First-principles data

## Sr2TiNbO6 (I4/m, #87), (001)-plane biaxial strain: +3%
r²SCAN+rVV10 results
calculated E_gap: 0.00 eV

## CsLuSn2O6 (I-42m, #121)
GGA-PBEsol results
calculated E_g (direct): 0.878 eV

## SbOBr (antimony oxybromide), 2D slab, fixed VOBr cell
HSE results
calculated E_gap: 1.71 eV

## L10-ordered iron palladium, under an applied pressure of 1.5 GPa
CHGNet 0.3.0 (machine-learned potential) results
atomic volume: 13.7 A^3/atom

## Co2CuIn (P3m1, #156), fixed Co2CuAl cell
GGA-PBE results
mean nearest-neighbour (NN) spacing: 2.438 Å
⟨d⟩ from the In site to its 12 NNs: 2.648 Å

## GeHf3O8 (P2/m)
PBEsol+U results
effective mass of electrons: 0.52 mₑ

## NiO (nickel oxide) (Fm-3m, #225)
rigid-ion Morse (force field) results
atomic volume: 9.2 A^3/atom
experiment: volume 9.11 Å³/atom (diffraction)

## zinc-blende copper(I) iodide, (111)-plane biaxial strain: -2.25%
PET-OMAD-S (machine-learned potential) results
ΔE vs. the undeformed cell: 7.019 meV atom⁻¹
direction-averaged in-plane stress σ_ip (positive for tension): -1.879 GPa

## Sc6GaC2Bi (P4/mmm, #123), +3% [001] uniaxial strain
DFT-LDA results
mean density of states in a window of roughly ±0.2 eV centred on E_F: 0.496 states/eV per atom
ΔE vs. the undeformed cell: 10.85 meV atom⁻¹
axial stress under uniaxial loading (tensile positive): 6.393 GPa

## PbBi2Se4, 2D slab
HSE06@PBE results
ionization potential (IP): 6.24 eV

## HfSi5N8 (Pm, #6)
GGA-PBEsol results
atomic volume: 11.4 A^3/atom

## ferroelectric lithium tantalate
GLLB-SC results
remark: doubtful
hole conductivity effective mass (directional harmonic mean): 2.176 mₑ

## Ga2PAs (Cm, #8), uniaxial [100] strain of +3%, laterally clamped
GGA-PBEsol results
mean nearest-neighbour (NN) spacing: 2.398 Å
shortest P–neighbor distance in the first coordination shell: 2.373 Å
maximum first-shell bond length around phosphorus: 2.430 Å

## Cd2SeTe (P3m1, #156), (0001)-plane biaxial strain: +1.6%
PET-OMat-S (machine-learned potential) results
ΔE vs. the undeformed cell: 3.533 meV atom⁻¹
direction-averaged in-plane stress σ_ip (positive for tension): 1.048 GPa

## In4Al2P5Sb (Pm, #6)
HSE06@PBE results
calculated E_g (direct): 0.976 eV

## MgAg2SiTe4 (I-4, #82)
MACE-MPA-0 (machine-learned potential) results
modulus of rigidity (Hill average): 11.82 GPa
VRH Young's modulus: 32.03 GPa
elastic stiffness c11: 49.32 GPa
elastic stiffness c12: 29.99 GPa
elastic stiffness c13: 32.20 GPa
elastic stiffness c33: 43.82 GPa

## Sn2Ge2Se3Te3 (Cm)
PET-OMat-S (machine-learned potential) results
B_0: 26 GPa

## Be2Zn2S3Se (P3m1, #156)
SevenNet-0 (machine-learned potential) results
atomic volume: 18.2 A^3/atom

## RuWCN (P-6m2, #187), under an applied pressure of 3 GPa
PET-OMat-S (machine-learned potential) results
atomic volume: 10.2 A^3/atom

## Si3Ge5 (P3m1, #156)
GGA-PBEsol results
calculated density: 4.265 g/cm³
mean nearest-neighbour (NN) spacing: 2.407 Å
unit-cell parameter a: 3.942 Å
lattice parameter c: 12.94 Å
⟨d⟩ from the Si site to its 4 NNs: 2.402 Å

## GeSi2O6 (C222, #21), -0.8% [001] uniaxial strain
GGA-PBEsol results
unit-cell parameter a: 5.187 Å
length of lattice vector b: 9.122 Å
lattice parameter c: 5.649 Å
calculated density: 2.793 g/cm³
mean nearest-neighbour (NN) spacing: 1.639 Å
mean lateral strain ε_lat: 0.353 %

## In4PAsSb2 (I-4, #82)
PET-OMat-S (machine-learned potential) results
modulus of rigidity (Hill average): 22.88 GPa
VRH Young's modulus: 58.37 GPa
elastic stiffness c11: 63.61 GPa
elastic stiffness c12: 33.42 GPa
elastic stiffness c13: 33.63 GPa
elastic stiffness c33: 61.51 GPa

## Mn6PbGe (P4/mmm, #123)
PET-OMat-S (machine-learned potential) results
remark: not the ground state; without LO-TO splitting
maximum zone-center phonon frequency (no LO-TO splitting): 279 1/cm

## wurtzite AlN (P63mc), -2.4% uniaxial strain along [11-20], other dimensions held
HSE06@PBE results
calculated E_g (direct): 5.837 eV
experiment: unstrained AlN (2H, P63mc): band gap 6.2 eV (direct)

## Ga4PAs2Sb (Amm2, #38), fixed In4PAs2Sb cell
GGA-PBE results
mean nearest-neighbour (NN) spacing: 2.629 Å
⟨d⟩ from the Ga site to its 4 NNs: 2.706 Å

## Cd2TeS (P-4m2)
GGA-PBE results
calculated E_gap: 0.45 eV

## LaTaO4 (lanthanum tantalate) (P-4m2, #115)
HSE results
calculated E_g (direct): 4.040 eV

## InAl2 (I4/mmm, #139), under an applied pressure of 4 GPa
GGA-PBEsol results
unit-cell parameter a: 3.013 Å
lattice parameter c: 12.09 Å
calculated density: 5.107 g/cm³
mean nearest-neighbour (NN) spacing: 2.842 Å

## cubic perovskite SrNbO3 (Pm-3m)
CHGNet 0.3.0 (machine-learned potential) results
polycrystalline longitudinal sound velocity: 6.476 km/s
transverse sound velocity v_t of the polycrystalline aggregate: 3.123 km/s
Debye temperature from elastic wave velocities: 437.2 K

## Pb4S2SeTe (P2/m, #10)
PET-MAD-S 1.6 (machine-learned potential) results
formation energy: -0.63 eV per atom

## Au2AgSn3 (R-3c, #167)
SevenNet-0 (machine-learned potential) results
atomic volume: 23.9 A^3/atom

## L10 TiGa, -1.2% [001] uniaxial strain
GGA-PBE results
mean density of states in a window of roughly ±0.2 eV centred on E_F: 0.732 states/eV per atom
average Fermi velocity: 4.158 10⁵ m/s
ΔE vs. the undeformed cell: 1.157 meV atom⁻¹
axial stress under uniaxial loading (tensile positive): -1.475 GPa